Calculated properties

PBEsol gives TiTaC<sub>2</sub> (titanium tantalum carbide) (space group P4/mmm, tetragonal) (remark: without LO-TO splitting) a highest Γ-point phonon frequency of 643 cm^-1. PBE predicts that Zr<sub>2</sub>Co<sub>2</sub>PSb (space group R3m, rhombohedral) (remark: without LO-TO splitting) has a highest Γ-point phonon frequency of 286 cm^-1. In experiments on unstrained TiO2 (rutile, P42/mnm), the highest zone-centre phonon is 826 cm⁻¹ (Raman). PBEsol predicts that TiO2 (space group P42/mnm) (on the lattice of GeO2) (remark: without LO-TO splitting) has a highest Γ-point phonon frequency of 914 cm^-1. WC predicts that rock salt lutetium bismuthide (uniaxially strained by +0.8% along [111]) (remark: without LO-TO splitting) has a highest Γ-point phonon frequency of 121 cm^-1. PET-OMat-S (machine-learned potential) predicts that PbFe<sub>2</sub>HfO<sub>6</sub> (lead iron hafnium oxide) (space group R3, rhombohedral) (remark: without LO-TO splitting) has a highest Γ-point phonon frequency of 625 cm^-1. PBEsol gives half-Heusler ZrNiSn (space group F-43m) (remark: without LO-TO splitting) a highest Γ-point phonon frequency of 231 cm^-1. PET-MAD-S 1.6 (machine-learned potential) gives CdCu<sub>3</sub>S<sub>4</sub> (cadmium copper sulfide) (space group P3m1, trigonal) (remark: without LO-TO splitting) a highest Γ-point phonon frequency of 331 cm^-1. PET-OMAD-S (machine-learned potential) predicts that Sc<sub>2</sub>InN<sub>3</sub> (scandium indium nitride) (space group Immm, orthorhombic) ((001) in-plane biaxial strain of +2.4%) (remark: without LO-TO splitting) has a highest Γ-point phonon frequency of 530 cm^-1. revPBE+D3(BJ) predicts that hexagonal Li3P (space group P63/mmc) (remark: without LO-TO splitting) has a highest Γ-point phonon frequency of 571 cm^-1. PBE predicts that SnGeO4 (space group Cmmm) (remark: without LO-TO splitting) has a highest Γ-point phonon frequency of 744 cm^-1. As measured, CdTe (F-43m) has a highest zone-centre phonon of 141 cm⁻¹ (Raman scattering). LDA gives cadmium telluride (remark: without LO-TO splitting) a highest Γ-point phonon frequency of 155 cm^-1. PBEsol predicts that L12 LuAl<sub>3</sub> (remark: without LO-TO splitting) has a highest Γ-point phonon frequency of 287 cm^-1. SevenNet-l3i5 (machine-learned potential) gives CsCu<sub>3</sub>O<sub>2</sub> (cesium copper oxide) (space group P-3m1, trigonal) (remark: without LO-TO splitting) a highest Γ-point phonon frequency of 565 cm^-1. PBEsol gives Hg2TeS (space group P-4m2) (remark: without LO-TO splitting) a highest Γ-point phonon frequency of 214 cm^-1. PBEsol gives stannite-type Cu<sub>2</sub>HgGeS<sub>4</sub> (under biaxial strain of +2.25% in the (001) plane, other dimensions fixed) (remark: without LO-TO splitting) a highest Γ-point phonon frequency of 341 cm^-1. PET-OMAD-S (machine-learned potential) predicts that WCrO6 (space group P4/mbm) (remark: without LO-TO splitting) has a highest Γ-point phonon frequency of 1024 cm^-1. PET-OMat-S (machine-learned potential) predicts that cubic sodium tetraselenophosphate (remark: without LO-TO splitting) has a highest Γ-point phonon frequency of 393 cm^-1. When unstrained C (hexagonal graphite, P63/mmc) is measured, the highest zone-centre phonon is 1588 cm⁻¹ (infrared spectroscopy). vdW-DF-cx predicts that graphite (carbon) (space group P6<sub>3</sub>/mmc, hexagonal) (+2.25% [1-100]/[11-20] shear strain) (remark: without LO-TO splitting) has a highest Γ-point phonon frequency of 1610 cm^-1. PET-OMat-S (machine-learned potential) gives Hf<sub>2</sub>Au intermetallic (space group I4/mmm, tetragonal) (under biaxial strain of +4.5% in the (001) plane, other dimensions fixed) (remark: without LO-TO splitting) a highest Γ-point phonon frequency of 141 cm^-1. revPBE gives AgInPCl (space group P3m1, trigonal) ((10-10) in-plane biaxial strain of +3%) (remark: without LO-TO splitting) a highest Γ-point phonon frequency of 303 cm^-1. SevenNet-0 (machine-learned potential) gives Na<sub>2</sub>CoNiO<sub>4</sub> (sodium cobalt nickel oxide) (space group P-3m1, trigonal) (remark: without LO-TO splitting) a highest Γ-point phonon frequency of 416 cm^-1. MEAM (force field) gives trititanium aluminide (space group P6<sub>3</sub>/mmc, hexagonal) (+1.2% [0001]/[1-100] shear strain) (remark: without LO-TO splitting) a highest Γ-point phonon frequency of 364 cm^-1. PBE+U gives Mg2CdZnO4 (space group P3m1) (at 1.5 GPa) (remark: without LO-TO splitting) a highest Γ-point phonon frequency of 613 cm^-1. MACE-MPA-0 (machine-learned potential) predicts that Ni<sub>3</sub>Cu<sub>3</sub>Sn<sub>2</sub> intermetallic (space group Amm2, orthorhombic) (remark: without LO-TO splitting) has a highest Γ-point phonon frequency of 217 cm^-1. PET-OMat-S (machine-learned potential) predicts that Ti<sub>3</sub>NbCo<sub>12</sub> intermetallic (space group Cmmm, orthorhombic) (remark: without LO-TO splitting) has a highest Γ-point phonon frequency of 279 cm^-1. PBEsol gives orthorhombic lead chloride (uniaxially strained by -1.6% along [100]) (remark: without LO-TO splitting) a highest Γ-point phonon frequency of 219 cm^-1. PBEsol predicts that B2 nickel monoaluminide (space group Pm-3m, cubic) (remark: without LO-TO splitting) has a highest Γ-point phonon frequency of 303 cm^-1. PBEsol gives Ga<sub>2</sub>AlAs<sub>2</sub>Sb (space group Imm2, orthorhombic) (-2.25% axial strain along [100] at fixed cross-section) (remark: without LO-TO splitting) a highest Γ-point phonon frequency of 366 cm^-1. PET-MAD-S 1.6+D3(BJ) (machine-learned potential) predicts that Bi<sub>2</sub>IBr (space group Cm, monoclinic) (remark: without LO-TO splitting) has a highest Γ-point phonon frequency of 142 cm^-1. PBE predicts that Pb<sub>2</sub>HfZrO<sub>6</sub> (lead hafnium zirconium oxide) (space group P4/mmm, tetragonal) (remark: without LO-TO splitting) has a highest Γ-point phonon frequency of 726 cm^-1. MACE-MPA-0 (machine-learned potential) predicts that TaV<sub>2</sub>N<sub>3</sub> (tantalum vanadium nitride) (space group P-6m2, hexagonal) (remark: without LO-TO splitting) has a highest Γ-point phonon frequency of 422 cm^-1. MACE-MPA-0 (machine-learned potential) predicts that CaSnO2S (space group P4/mmm) (remark: without LO-TO splitting) has a highest Γ-point phonon frequency of 653 cm^-1.